Calculated properties

Calculations on C3H3S2Br [Cmcm] with r2SCAN+D4 yield a cell volume per atom of 17 Å³/atom.
Measurements on ZrCl3 (C2/m) find a volume of 40.84 Å³/atom (diffraction). With r2SCAN+rVV10, we obtain for zirconium(III) chloride [P-1] a cell volume per atom of 24 Å³/atom.
With r2SCAN, we obtain for Pd2Sr2Ge [Fdd2] a cell volume per atom of 24 Å³/atom.
With r2SCAN, we obtain for PdScAs [P63mc] (spin-paired calculation) a cell volume per atom of 18 Å³/atom.
With r2SCAN, we obtain for YNaB8 [Cmmm] a cell volume per atom of 10 Å³/atom.
Calculations on CsPS3 [R3] with r2SCAN+rVV10 yield a cell volume per atom of 32 Å³/atom.
With r2SCAN+rVV10, we obtain for Hf4Y2O5N4 [C2/m] a cell volume per atom of 12 Å³/atom.
With r2SCAN+rVV10, we obtain for La2PCl2 [P-3m1] a cell volume per atom of 29 Å³/atom.